First-principles data

[HSE12s] W2Ga [I4/mcm]: volume = 15 Å³/atom
[MACE-MPA-0 (machine-learned potential)] LiAuP2 [Cm]: energy of formation = -0.3 eV/atom
[PET-MAD-S 1.6 (machine-learned potential)] HfNbN2 [P63/mmc]: shear modulus (Hill average) = 130.0 GPa, Young's modulus (Hill average) = 332.4 GPa, elastic constant C11 = 391.1 GPa, elastic constant C12 = 157.8 GPa, elastic constant C13 = 181.5 GPa, elastic constant C33 = 430.4 GPa
[DFT (LDA)] MoWCo6 [Cmmm]: net moment = 0.3 μB/atom
[DFT (LDA)] Ga5PAs3Sb [R3m]: calculated band gap = 0.0 eV
[DFT-r2SCAN] NaHHfF6 [P1]: mean electron mass = 0.64 m_e
[DFT-r2SCAN] CsCaBr2Cl [Cmmm]: mean distance from Br to its 2 nearest neighbours = 2.875 Å
[DFT-PBEsol] SrPt2ZnGa [I-4m2]: resistivity from phonons at 300 K (in the basal plane) = 13.96 μΩ cm, resistivity from phonons at 300 K (along c) = 16.75 μΩ cm, electron-phonon coupling constant λ = 0.398, electrons' mean free path at 300 K = 8.972 nm
[optB86b-vdW] PdNiSi2 [Pmn21], using the CoNiSi2 cell parameters: density of states within about 0.2 eV of the Fermi level = 0.266 states/eV per atom
[PET-OMat-S (machine-learned potential)] Sr4MnPdO6 [C2/m]: bulk modulus = 94 GPa
[DFT-PBEsol] Cs4SnPb3Sb4 [P3m1] (remark: doubtful): mean electronic relative permittivity = 14.79, long-wavelength refractive index (mean over directions) = 3.845
[r2SCAN+rVV10] high-temperature hexagonal barium aluminate, uniaxially strained by -1.5% along [1-100]: calculated band gap = 4.5 eV; vs experiment: unstrained BaAl2O4 (P63): band gap = 5.8 eV (approximate)
[LAK] SrTiPt2Ga [I-4m2]: volume = 21 Å³/atom
[r2SCAN+D3(BJ)-ATM] Na2ZnSiS4 [I-4] (remark: doubtful): hole mass (harmonic mean over directions) = 1.774 m_e
[HISS] Cu2CoCrO4 [C2/m], +2.4% biaxial strain in the (001) plane: largest spin moment on one atom = 2.620 μB, energy relative to the unstrained cell = 11.88 meV/atom, mean in-plane stress, positive in tension = 7.474 GPa
[DFT-HSE06] Nb5Ni [Cmmm], under 20 GPa: calculated band gap = 0.0 eV
[DFT-PBEsol] H4PF [P-43m]: volume = 8 Å³/atom
[DFT-PBEsol] ordered Mg0.75Zn0.25Se [Amm2], ε_biax = +2% in the (010) plane: lowest optical phonon at the zone centre (negative if imaginary) = 26.33 cm⁻¹, mean electronic relative permittivity = 5.116, long-wavelength refractive index (mean over directions) = 2.262
[rev-vdW-DF2] NbVTa2 [Fm-3m]: volume = 17 Å³/atom
[SevenNet-0 (machine-learned potential)] MgNbIrZn [F-43m]: volume = 16 Å³/atom
[DFT-r2SCAN] LaS2 [C2/m]: volume = 26 Å³/atom; vs experiment: LaS2 (Pnma): volume = 22.93 Å³/atom (diffraction)
[PET-OMAD-S (machine-learned potential)] Na2ScGaS4 [I-4]: shear modulus (Hill average) = 7.92 GPa, Young's modulus (Hill average) = 21.71 GPa, elastic constant C11 = 67.34 GPa, elastic constant C12 = 28.06 GPa, elastic constant C13 = 26.31 GPa, elastic constant C33 = 21.82 GPa
[WC] Hf3TaC4 [I4/mmm]: density of states within about 0.2 eV of the Fermi level = 0.203 states/eV per atom
[DFT-r2SCAN] HfWN [P31m]: density of states within about 0.2 eV of the Fermi level = 0.279 states/eV per atom